Simulation summary

At the DFT (PBEsol) level, tetragonal PoAlGaTe4 [I-4, tetragonal] shows a B_0 of 22 GPa.
According to PET-MAD-S 1.6 (machine-learned potential), trigonal TlAlMo2O8 [P-3m1, trigonal] has an average volume per atom of 16 Å³ per atom.
According to DFT (PBEsol), monoclinic SrInClBr2 [P2_1/m, monoclinic] (+1.2% (001) biaxial strain) (remark: without LO-TO splitting) has a highest-frequency Γ mode without LO–TO splitting of 181 cm-1.
At the r2SCAN meta-GGA level, zinc-blende ZnS [F-43m] (-2% biaxial strain in the (111) plane) shows a lattice parameter along the a axis of 5.338 Å, a crystallographic density D_x of 4.258 g/cm3, a ⟨d_NN⟩ of 2.308 Å, a shortest bond length from S to its first coordination sphere of 2.308 Å, a maximum distance from S to its first-shell neighbors of 2.324 Å and an ε_⊥ (normal to the (111) plane) of 1.239 %. In the lab, unstrained ZnS (F-43m) shows a = 5.41 Å (quoted from Landolt-Börnstein). In the lab, unstrained ZnS (sphalerite, F-43m) shows a density of 4 g/cm³ (298 K).